With PBE, we obtain for a (11-20)-oriented film of AlBN2 (≈8-Å-thick layer, film plane {110} in the underlying cubic frame, outermost Al exchanged for Sc) an electron affinity of 1.4 eV.
Calculations on the (0001) surface plane of hexagonal BiNa3 [P63/mmc] (t_film = 4.8 Å) with HSE06 yield an ionization energy of 3.0 eV.
With PBEsol, we obtain for the (010) surface of MgCoF4 [Cmmm] (6.6 Å film) a surface energy of 0.6 J/m².
Calculations on the (001) surface plane of GeSiO4 [P21] (t_film = 7.0 Å) with HSE06@PBE yield an electron affinity of 4.6 eV.
With Tersoff (force field), we obtain for Si3Ge [P-4m2] a bulk modulus of 92 GPa.
With PBE, we obtain for neutral antisite Ga on the Al sublattice (site 3 of 3) in Al5Ga2As7 [P1] (supercell size: 28 atoms) a calculated widest gap near the Fermi level of 1.355 eV and a calculated gap between filled and empty levels of 1.355 eV.
With WC, we obtain for NiPtGeSi [Pmm2] (remark: doubtful: it includes the strain energy of another functional's geometry) a formation energy of -0.4 eV per atom.
Calculations on a freestanding sheet of WSeTe [P63mc] (1L) with r2SCAN+rVV10 yield a calculated band gap of 1.6 eV.
Calculations on WGeSi [I4mm] with PET-OMAD-S (machine-learned potential) yield a shear modulus (Hill average) of 152.8 GPa, a Young's modulus (Hill average) of 365.1 GPa, an elastic constant C11 of 362.7 GPa, an elastic constant C12 of 119.4 GPa, an elastic constant C13 of 96.09 GPa and an elastic constant C33 of 451.8 GPa.
Calculations on SrZrIn6 [P4/mmm] with MACE-MPA-0 (machine-learned potential) yield an elastic constant C44 of 31.03 GPa and a Poisson's ratio (Hill average) of 0.288.
Calculations on N at the O position in AlCsO2 [Fd-3m] (1 out of 16) with AM05 yield a calculated widest gap near the Fermi level of 3.464 eV and a calculated gap between filled and empty levels of 0.000 eV.
Calculations on the (11-20) surface plane of ZnMgO2 [R3m] (t_film = 6.5 Å) with PBE+D3(BJ) yield an ionization energy of 5.3 eV.
As measured, bulk MgSe (zinc blende, F-43m) has a band gap of 4.05 eV (300 K). With PBEsol, we obtain for the (10-10) surface of wurtzite MgSe [P63mc] (3.7 Å film) a calculated smallest direct gap of 3.154 eV.
Calculations on Nb2AsP [Imm2] with PBE (remark: doubtful: it includes the strain energy of another functional's geometry) yield a formation energy of -0.8 eV per atom.
Calculations on Cl at the O position (next to 4 Ni) in NiAuO2 [P-4m2] (dopant: Cl, 6.25%) with PBEsol yield a lattice constant a of 2.966 Å, a lattice constant c of 11.16 Å, a mean distance from the doped site to its 4 nearest neighbours of 2.091 Å and a change in volume per atom of 4.074 %.
With LDA, we obtain for the (110) surface of TiVGe2Si2 [F222] (6.2 Å film) a density of states within about 0.2 eV of the Fermi level of 0.619 states/eV per atom.
With revTPSS, we obtain for a neutral C vacancy in wurtzite SiC (48-atom supercell, Si-rich conditions) (remark: doubtful: it includes the strain energy of another functional's geometry) a formation energy of 4.3 eV.
Calculations on a neutral Ca vacancy in CaMgTe2 [P3m1] (under +1.2% of biaxial strain in the (0001) plane, 36-atom cell) with HSE06@PBE (remark: doubtful) yield a calculated widest gap near the Fermi level of 1.353 eV.
With LDA, we obtain for Al at the Si position (next to 6 Co, 1 Ni and 6 Si) in NiCo3Si4 [R3] (dopant: Al, 25%) (remark: doubtful: the average over energy may be far from the value at the Fermi level itself, and can even change the other way) a density of states within about 0.4 eV of the Fermi level of 0.419 states/eV per atom.
With LDA, we obtain for a sheet of Sn3GeTe2S2Se4 a calculated band gap of 0.0 eV.
Experiment gives unstrained TiS2 (CdI2 type, P-3m1) a band gap of 0.3 eV (single crystal). Calculations on 1T-TiS2 [P-3m1] (under +1% of biaxial strain in the (0001) plane) with HSE06 yield a calculated widest gap near the Fermi level of 0.575 eV and a calculated gap between filled and empty levels of 0.575 eV.
Calculations on a neutral Ar interstitial in La3AgSiS7 [P63] (24-atom cell) with HSE06@PBE yield a calculated widest gap near the Fermi level of 3.204 eV and a calculated gap between filled and empty levels of 3.204 eV.
Experimentally, Cu2Na2TeO6 (C2/m) has a = 5.702, b = 8.657, c = 5.939 Å (295 K, neutron powder diffraction, on the paper's own axes). With r2SCAN, we obtain for Cu2Na2TeO6 [C2/m] a lattice constant a of 5.774 Å, a lattice constant b of 8.647 Å and a lattice constant c of 5.943 Å.
With LDA, we obtain for Sn2CuAu [Imm2] (remark: doubtful: it includes the strain energy of another functional's geometry) a formation energy of -0.1 eV per atom.
With RPBE, we obtain for the (010) surface of TaNbSe3 [P21/m] (3.4 Å film) (remark: doubtful: it includes the strain energy of another functional's geometry) a surface energy of 0.4 J/m².
With MACE-MPA-0 (machine-learned potential), we obtain for VMnO4 [Cmmm] a shear modulus (Hill average) of 71.70 GPa and a Young's modulus (Hill average) of 183.7 GPa.
Calculations on the (10-10) surface plane of NbSiC2 [P63mc] (t_film = 13.7 Å) with r2SCAN yield a work function of 3.9 eV.
With LDA, we obtain for Pb at the Ti position (site 2 of 2) in Ti2CaS4 [P2/m] (dopant: Pb, 25%) a density of states within about 0.4 eV of the Fermi level of 0.422 states/eV per atom.
With PET-OMat-S (machine-learned potential), we obtain for Bi2Sn2Ni3 [C2/m] a formation energy of -0.1 eV per atom.
With PBEsol, we obtain for the (001) surface of CdIn2 [C2/m] (15.2 Å film) a mean distance to the nearest neighbour of 3.115 Å, a distance between the film's outermost nuclei of 12.49 Å and a shortest distance between two atoms of 3.100 Å.
With r2SCAN, we obtain for the (11-20) surface plane of AlY3N4 [R-3m] (t_film = 5.0 Å) a surface energy of 2.4 J/m².
Calculations on a freestanding sheet of LaTe3 with PBE yield a density of states within about 0.4 eV of the Fermi level of 0.275 states/eV per atom.